DFT results

Calculations on the (100) surface plane of ordered Sn0.8Ge0.2Te [I4] (19.7 Å thick film) with HSE06 hybrid DFT yield a theoretical smallest direct gap of 1.028 eV.

Calculations on the (100) surface plane of Ag2SnTe3 [Cmc2_1] (20.2 Å thick film) with HISS yield a theoretical smallest direct gap of 1.234 eV.

With r²SCAN+rVV10, we obtain for a sheet of α-SnO (number of layers: 1) a theoretical smallest direct gap of 3.595 eV. As measured, bulk SnO (P4/nmm) has a smallest direct gap of 2.27 eV.

Calculations on the (11-20) surface plane of BeZn2Te3 [P3m1] (4.2 Å thick film) with HSE06 hybrid DFT yield a theoretical smallest direct gap of 3.381 eV.

With N12-SX, we obtain for the (10-10) surface of KN3 [R-3m] (10.7 Å film) a theoretical smallest direct gap of 2.565 eV.

With vdW-DF-C09, we obtain for Sn2InSbTe5 [Cmc2_1] a theoretical smallest direct gap of 0.923 eV.

With r²SCAN+rVV10, we obtain for ordered Hf0.6Zr0.4SSe [Cm] a theoretical smallest direct gap of 0.963 eV.

With SCAN+rVV10, we obtain for the (001) surface plane of KGaSe2 [C2/c] (16.1 Å thick film) a theoretical smallest direct gap of 2.848 eV.

Calculations on La2CrO6 [C2/c] with HISS+SOC yield a theoretical smallest direct gap of 4.036 eV. As measured, it has a band gap of 2.39 eV (powder, diffuse reflectance absorption edge).

Calculations on the (010) surface plane of LuH2O2Cl [P2_1/m] (6.9 Å thick film) with HSE06 hybrid DFT yield a theoretical smallest direct gap of 5.954 eV.

Calculations on the (100) surface plane of Ag2HgGeSe4 [I-42m] (14.7 Å thick film) with GGA-PBEsol yield a theoretical smallest direct gap of 0.637 eV.

With HSE06+D3, we obtain for a sheet of H4NI [P4/nmm] (2-layer-thick film) a theoretical smallest direct gap of 5.141 eV.

With HSE06 hybrid DFT, we obtain for the (001) surface plane of CaMgGe [Pnma] (4.1 Å thick film) a theoretical smallest direct gap of 0.669 eV.

Calculations on HgS [Pmmn] with sX-LDA yield a theoretical smallest direct gap of 0.619 eV. In the lab, HgS (P3121) shows a band gap of 2.0 eV (red form).

Calculations on OsTe2 [Pnnm] with HSEsol yield a theoretical smallest direct gap of 1.573 eV.

With HSE06@PBE, we obtain for the (100) surface plane of ordered Ga0.5Al0.5N [Pca2_1] (8.2 Å thick film) a theoretical smallest direct gap of 3.443 eV.

Calculations on LaHS2 [P2_1/m] with HSE06 hybrid DFT yield a theoretical smallest direct gap of 3.282 eV.

With vdW-DF-cx, we obtain for the (110) surface of K2Li2SnTe4 [Fmm2] (17.3 Å film) a theoretical smallest direct gap of 1.203 eV.

Calculations on the (11-20) surface of In3AlN3P [P3m1] (3.5 Å film) with HSE06 hybrid DFT yield a theoretical smallest direct gap of 2.527 eV.

With HSE06+D3, we obtain for a sheet of NiO2 [P63mc] (1 layer) a theoretical smallest direct gap of 3.255 eV.

With r2SCAN meta-GGA, we obtain for the (110) surface plane of MgCd2Te3 [Cmc2_1] (13.5 Å thick film) a theoretical smallest direct gap of 2.228 eV.

Calculations on CaLaAgTe3 [P2_1/m] with HSE06 hybrid DFT yield a theoretical smallest direct gap of 1.366 eV and a directionally averaged hole effective mass (harmonic mean) of 0.375 m_e.

Calculations on wurtzite CdSe [P63mc] with HSE06@PBE yield a theoretical smallest direct gap of 1.388 eV. Measurements on it find a band gap of 1.73 eV (wurtzite).

Calculations on a sheet of MgTe [R-3m] (number of layers: 1) with HSEsol yield a theoretical smallest direct gap of 3.806 eV. Measurements on bulk MgTe (F-43m) find a band gap of 3.5 eV (quoted in the Experimental column of Table 1).